Simulation summary

CoGe2 (I4/mmm)
functional: r2SCAN
longitudinal wave speed c_L in a polycrystal: 4.708 km/s
transverse sound velocity v_t of the polycrystalline aggregate: 2.105 km/s
Debye temperature Θ_D from the average sound velocity: 294.1 K

C4H5Br3O3 (P-1), at p = 6 GPa
functional: r2SCAN+D3(BJ)-ATM+SOC
cell volume per atom: 11 A^3/atom

Ca3Ag2Ga (P4/mmm), +2% biaxial (100) strain at constant perpendicular cell length
functional: rev-vdW-DF2
N(E) within ~0.2 eV of E_F: 0.619 states/eV per atom

GdY3Lu4O12 (Pm)
functional: PBEsol
cell volume per atom: 13 A^3/atom

Cu2TiS2Te (Imm2)
functional: r2SCAN
remark: doubtful
directionally averaged hole effective mass (harmonic mean): 0.637 m_e

ordered ZnS0.2Te0.8 (I-4)
functional: rSCAN
formation energy from the elements: -0.6 eV per atom

RbSnBi (P6_3mc)
functional: r2SCAN+D3(BJ)
formation energy from the elements: -0.3 eV per atom

TaIrCo4 (F-43m), +0.75% biaxial strain in the (001) plane
functional: PBEsol
strain energy: 1.599 meV atom⁻¹
half-trace of the in-plane stress tensor (compression negative): 3.069 GPa

Zn2InSb2 (I4/mmm), -1.2% biaxial strain in the (110) plane
functional: PBEsol
cell volume per atom: 23 A^3/atom

VCu (P4/mmm)
functional: PBEsol+SOC
theoretical E_gap: 0.0 eV

Sc4SnTe3 (Pm-3m)
functional: WC
N(E) within ~0.2 eV of E_F: 0.487 states/eV per atom

NaNCO (R3m), -2.4% biaxial strain in the (0001) plane
functional: HSE06
theoretical E_gap: 5.9 eV

Ni2Co3RuSi4 (Fmm2)
functional: OFR2
N(E) within ~0.4 eV of E_F: 0.661 states/eV per atom

KTiF2Cl2 (P4/mmm)
functional: vdW-DF-cx
N(E) within ~0.2 eV of E_F: 0.416 states/eV per atom
spin polarisation in the vicinity of the Fermi level: 99.97 %
largest on-site spin moment: 0.919 μ_B

Gd2CoAl4Si2 (I4/mmm)
functional: PET-OMat-S (machine-learned potential)
frequency of the lowest Γ-point optical mode (negative values denote imaginary frequencies): 79.14 cm-1

Ga3Al5N7As (P3m1)
functional: LDA
N(E) within ~0.4 eV of E_F: 0.084 states/eV per atom

Fe2Co2Al7 (C2/m)
functional: rSCAN
net magnetic moment μ: 0.5 μB per atom

AgCo4 (I4/m)
functional: PET-OMat-S (machine-learned potential)
Voigt–Reuss–Hill shear modulus: 59.49 GPa
polycrystalline Young's modulus (Hill): 158.8 GPa
elastic stiffness coefficient c11: 226.4 GPa
elastic stiffness coefficient c12: 111.2 GPa
elastic stiffness coefficient c13: 139.5 GPa
elastic stiffness coefficient c33: 204.9 GPa

C12H8O2S (C2/c), at p = 1.5 GPa
functional: rVV10
cell volume per atom: 9 A^3/atom
observed: C12H8O2S (C2/c) at ambient pressure: volume = 10.61 Å³/atom (173 K, diffraction)

ordered Fe3Ga0.5In0.5 (P4/mmm)
functional: r2SCAN
cell volume per atom: 13 A^3/atom

Ge7C (Pmm2), (010) plane strained biaxially by +3%
functional: r2SCAN
largest Ge–ligand distance in the first coordination shell: 2.528 Å
lattice strain perpendicular to the (010) planes: -1.049 %

C5FeO5 (C2/c), (001) plane strained biaxially by +1%
functional: HISS
theoretical E_gap: 5.4 eV

PdPtSi2 (P4mm)
functional: LDA
frequency of the lowest Γ-point optical mode (negative values denote imaginary frequencies): 119.8 cm-1

KInS2 (Pna2_1), (100) plane strained biaxially by +2%
functional: r2SCAN
cell volume per atom: 29 A^3/atom
observed: unstrained KInS2 (C2/c): volume = 27.91 Å³/atom (diffraction)